DFT (r2SCAN) predicts that tetragonal V$_4$Al$_6$Ca$_5$O$_{24}$ in I4$_1$22 has a shear modulus μ of 77 GPa and an elastic modulus of 193 GPa.

r²SCAN+rVV10 gives monoclinic Bi$_2$K in P2$_1$/m a shear modulus μ of 8 GPa and an elastic modulus of 21 GPa.

r²SCAN+rVV10 gives tetragonal Be$_2$GeSiP$_4$ in I$\bar{4}$2m a shear modulus μ of 74 GPa and an elastic modulus of 178 GPa.

DFT (r2SCAN) predicts that B20 cobalt monosilicide in P2$_1$3 has a density of 6.86 g cm⁻³, an energy relative to competing phases of -104 meV atom⁻¹, a cohesive energy per atom of 5.18 eV/atom and an electronic DOS g(E$_F$) of 0.14 per eV per atom. In experiments on it, the density is 6.6 g/cm³ (cubic).

r²SCAN+rVV10 gives trigonal Al$_2$Mg$_2$S$_5$ in P$\bar{3}$m1 a shear modulus μ of 27 GPa and an elastic modulus of 67 GPa.

DFT (r2SCAN) gives monoclinic Co$_4$GeP$_3$ in Pm (remark: the magnetic order is undecided) a largest atomic magnetic moment of 0.16 μ_B, a saturation magnetisation μ_0M_s of 0.06 T, a modulus of the electron spin polarization P(E$_F$) of 45 % and an energy gain of the FM state over the most stable alternative spin configuration of 1 meV per magnetic atom.

DFT (r2SCAN) predicts that an orthorhombic AlPtY(210) slab in Pnma has a vacuum work function of 3.62 eV.

DFT (r2SCAN) predicts that orthorhombic GaFeB in Cmcm has a bulk modulus of 157 GPa.

DFT (r2SCAN) predicts that a cubic Pd$_{12}$W(110) slab in Im$\bar{3}$ has a surface energy γ of 1.61 J/m^2.

DFT (LDA) gives an orthorhombic Pb$_2$YGe(061) slab in Cmcm a surface energy γ of 0.69 J/m^2.

DFT (r2SCAN) predicts that hexagonal WZrGe$_4$ in P6$_4$22 has a shear modulus μ of 103 GPa and an elastic modulus of 252 GPa.

DFT (r2SCAN) predicts that Ti2Ru2PtTe in I-4m2 has a density of 9.22 g cm⁻³, a cohesive energy per atom of 5.61 eV/atom and an electronic DOS g(E$_F$) of 0.334 per eV per atom.

hybrid DFT (HSE06) predicts that FER-type zeolite silicon(IV) oxide in Immm has a computed E$_g$ of 7.48 eV. As measured, SiO2 (phase not stated) has a band gap of 9.0 eV (indirect).

DFT (r2SCAN) predicts that rhombohedral tricalcium orthophosphate in R$\bar{3}$m has a mean atomic volume of 11.4 Å^3/atom. In the lab, it shows a volume of 11.42 Å³/atom (diffraction).

r²SCANh gives Ca2Be13N10 in C2 a computed E$_g$ (direct) of 4.04 eV, a density of 2.99 g cm⁻³ and an energy relative to competing phases of 88 meV atom⁻¹.

DFT (r2SCAN) gives rhombohedral Cu$_6$Ge in R$\bar{3}$ a computed E$_g$ of 0.00 eV.

r²SCAN+rVV10 predicts that the (102) surface of SnTe5 in P2/m (remark: perhaps lowered by a distortion) has a surface energy γ of 0.30 J/m^2.

DFT (r2SCAN) predicts that triclinic Mo$_4$CuLa$_2$KO$_{16}$ in P1 has a density of 4.93 g cm⁻³, an energy relative to competing phases of 27 meV atom⁻¹ and a cohesive energy per atom of 5.83 eV/atom.

r²SCAN+U predicts that triclinic Li$_{15}$CuNi$_4$P$_8$O$_{32}$ in P1 has a shear modulus μ of 32 GPa and an elastic modulus of 81 GPa.

DFT (r2SCAN) predicts that neutral $\mathrm{v_{Zn}}$ in triclinic Zn$_{20}$Si$_{20}$AsN$_{39}$ in P1 (Zn-rich chemical potentials) has an E$_f$ of 2.20 eV.

DFT (r2SCAN) gives a monoclinic Cr$_4$GaSc$_3$Co$_4$O$_{16}$(001) slab in P2 an ionization potential of 4.54 eV.

r²SCAN+rVV10 gives a monoclinic Pd$_2$SeO$_6$Te(010) slab in Pm a surface energy γ of 0.87 J/m^2.

r²SCAN+U gives monoclinic TiScLaSrO$_6$ in Pc a computed E$_g$ (direct) of 3.51 eV and a computed band gap including spin-orbit coupling of 3.50 eV.

DFT (r2SCAN) predicts that an orthorhombic PtY$_4$S$_2$(023) slab in Cmcm has a surface energy γ of 0.99 J/m^2.

r²SCAN+rVV10 predicts that a monoclinic PtNiCuTe$_3$(10$\bar{1}$) slab in C2/m (non-spin-polarized) has a vacuum work function of 4.74 eV.

DFT (LDA) predicts that a hexagonal OsLa(11$\bar{2}$0) slab in P6$_3$/mmc has a vacuum work function of 3.24 eV.

DFT (r2SCAN) gives ZnZr(PO4)2 in I-4m2 an E$_{form}$ of -2.67 eV/atom.

hybrid DFT (HSE06) predicts that trigonal caesium nitrite in P3$_1$21 has a computed E$_g$ (direct) of 4.45 eV and a computed band gap including spin-orbit coupling of 4.29 eV.

G0W0 with spin-orbit coupling gives GaO(OH) in P63mc a computed E$_g$ of 6.37 eV. Experiment gives GaO(OH) (Pnma) a band gap of 5.27 eV (film).

r²SCAN+rVV10 predicts that rhombohedral SbB$_3$S$_6$ in R3 has a computed E$_g$ of 1.19 eV.

DFT (r2SCAN) predicts that monoclinic Ti$_2$YLaS$_6$ in P2$_1$/m (non-spin-polarized) has an E$_{form}$ of -1.96 eV/atom.

hybrid DFT (HSE06) gives tetragonal CdMgAgTlSe$_4$ in I$\bar{4}$ a computed E$_g$ (direct) of 0.98 eV and a computed band gap including spin-orbit coupling of 0.89 eV.